Compound & Symmetry & Case & measured & Functional & Remark & Result \\
\hline
orthorhombic CsRbPdSe$_2$(0 1 0) & #44 & t$_{film}$ = 7.6 Å & - & HSE12 & - & calculated minimum direct energy gap 2.482 eV \\
NbW2AlN4 & P3m1 & (11-20) surface, 4.5 Å film & - & HSE06 hybrid DFT & - & calculated minimum direct energy gap 0.261 eV \\
tetragonal LaRhGeO(1 0 0) & #129 & t$_{film}$ = 8.2 Å & - & HSE06 hybrid DFT & - & calculated minimum direct energy gap 0.683 eV \\
monoclinic RbHgSbSe$_3$(0 0 1) & #14 & t$_{film}$ = 12.6 Å & - & HISS & - & calculated minimum direct energy gap 2.275 eV \\
tetragonal NaLiTe(1 0 0) & #129 & t$_{film}$ = 9.0 Å & - & evGW0@r2SCAN & - & calculated minimum direct energy gap 4.229 eV \\
rhombohedral Bi$_2$Te$_3$ & #166 & ultrathin sheet, 3-layer slab & bulk Bi2Te3 (R-3m): smallest direct gap = 0.18 eV & HSE06 hybrid DFT & - & calculated minimum direct energy gap 0.932 eV \\
tetragonal Cs$_2$TeCl$_4$I$_2$ & #139 & - & - & GW (G0W0@PBEsol) & - & calculated minimum direct energy gap 3.513 eV \\
monoclinic ordered GaTe$_{0.375}$Se$_{0.625}$ & #8 & ultrathin sheet, 2-layer slab & - & r2SCAN+D3(BJ) & - & calculated minimum direct energy gap 1.598 eV \\
CaLa2ZrO6 & R-3 & (10-10) surface, 6.9 Å film & - & HSE06 hybrid DFT & - & calculated minimum direct energy gap 4.648 eV \\
orthorhombic LaSeCl(1 0 0) & #62 & t$_{film}$ = 7.5 Å & - & r2SCAN meta-GGA & - & calculated minimum direct energy gap 2.068 eV \\
orthorhombic CaInClBr$_2$(1 0 0) & #63 & t$_{film}$ = 8.5 Å & - & HSE06 hybrid DFT & - & calculated minimum direct energy gap 3.563 eV \\
tetragonal BaGaSbF(1 0 0) & #129 & t$_{film}$ = 9.6 Å & - & r2SCAN+D3(BJ)-ATM+SOC & - & calculated minimum direct energy gap 0.773 eV \\
β-As$_2$Te$_3$ & - & ultrathin sheet, 2-layer slab & bulk As2Te3 (C2/m): band gap = 1.0 eV (298 K) & HISS+SOC & - & calculated minimum direct energy gap 0.729 eV; hole eff. mass (directional harmonic avg.) 0.294 m0 \\
trigonal ScPbIO$_6$(11$\bar{2}$0) & #149 & t$_{film}$ = 5.4 Å & - & HSE06 hybrid DFT & - & calculated minimum direct energy gap 3.657 eV \\
BaCuSF & - & (100) slab, thickness ≈ 8 Å, Br substituted for the outermost F & - & N12-SX & - & calculated minimum direct energy gap 2.736 eV \\
monoclinic PdSnS$_4$ & #10 & ultrathin sheet, 1 monolayer & - & rVV10 & - & calculated minimum direct energy gap 1.085 eV \\
rhombohedral LiAuH$_2$(11$\bar{2}$0) & #166 & t$_{film}$ = 4.7 Å & - & optB86b-vdW & - & calculated minimum direct energy gap 2.252 eV \\
Mg2GeSiO6 & P21/c & (010) surface, 5.0 Å film & - & PBEsol+D3(BJ) & - & calculated minimum direct energy gap 2.847 eV \\
In3Ga2PSb4 & Imm2 & - & - & HSE06 hybrid DFT & doubtful & calculated minimum direct energy gap 0.241 eV \\
orthorhombic ordered Mg$_{0.5}$Hg$_{0.5}$Te(1 0 0) & #31 & t$_{film}$ = 4.6 Å & - & WC & - & calculated minimum direct energy gap 2.252 eV \\
trigonal Cs$_2$SnCl$_6$(10$\bar{1}$0) & #164 & t$_{film}$ = 12.5 Å & bulk Cs2SnCl6 (Fm-3m): optical gap = 4.89 eV (powder, diffuse reflectance) & HSE06 hybrid DFT & - & calculated minimum direct energy gap 4.264 eV \\
rhombohedral KClF$_2$(11$\bar{2}$0) & #166 & t$_{film}$ = 6.5 Å & - & HSEsol & - & calculated minimum direct energy gap 5.160 eV \\
monoclinic In$_2$GaP$_2$As(0 1 0) & #8 & t$_{film}$ = 6.1 Å & - & HSE03 & - & calculated minimum direct energy gap 1.414 eV \\
monoclinic TlPO$_3$ & #14 & - & - & r2SCAN+rVV10 & - & calculated minimum direct energy gap 4.397 eV \\